Crystal; Space group; Case; experimental value; Theory; Calculated widest gap near the Fermi level [eV]; Calculated gap between filled and empty levels [eV]
cubic SiC2N4; Pn-3m; -; -; HISS; 5.963; 5.963
Cd2P3I; C2/c; Br substituting for I, 1 in 6; undoped Cd2P3I (C2/c): band gap 1.74 eV (powder); HISS; 2.177; 2.177